formula, symmetry, case, theory, result, measured
vacancy-ordered double perovskite rubidium hexachlorostannate, -, external pressure of 2 GPa, HSE06@PBE, calculated VBM–CBM gap 3.7 eV, "Rb2SnCl6 (Fm-3m) at ambient pressure: optical gap 4.42 eV (powder, diffuse reflectance)"
Al2Ti, "Fm-3m, #225", -, GGA-PBE, compression modulus 71 GPa, -